DFT results

formula & symmetry & system & method & remark & result & experiment \\
\hline
HfWO5 & Pm, no. 6 & (010) plane strained biaxially by -3% & DFT (PBEsol) & doubtful & DOS near E_F (about ±0.2 eV) 0.058 states/eV per atom & - \\
L12 Fe3Pt & Pm-3m, no. 221 & -2% uniaxial deformation along [001] & DFT (LDA) & - & DOS near E_F (about ±0.2 eV) 1.384 states/eV per atom; spin polarization near the Fermi level -12.57 %; maximum site-projected spin moment 2.380 Bohr magnetons & unstrained Fe3Pt (Pm-3m): ordered moment = 2.7 μB (for Fe) \\
MnPtNi6 & P4/mmm & - & DFT (LDA) & - & DOS near E_F (about ±0.2 eV) 1.785 states/eV per atom; spin polarization near the Fermi level -14.21 %; maximum site-projected spin moment 2.690 Bohr magnetons & - \\
cadmium germanium nitride (CdGeN2) & P3m1, no. 156 & +3% equibiaxial strain in (0001), other strain components zero & DFT (PBE) & - & DOS near E_F (about ±0.2 eV) 0.167 states/eV per atom; average band velocity magnitude at E_F 1.747 10⁵ m/s; strain energy E_s 16.66 meV/atom; direction-averaged in-plane stress σ_ip (positive for tension) 6.374 GPa & - \\